With r2SCAN meta-GGA, we obtain for fluorite-type Al2Cu a bulk modulus of 107 GPa. As measured, Al2Cu (I4/mcm) has a bulk modulus of 117 GPa (powder, equation of state fit). With DFT (PBE), we obtain for Bi2O2Te (I4/mmm) (on the lattice of Bi2O2Se) a bulk modulus of 102 GPa.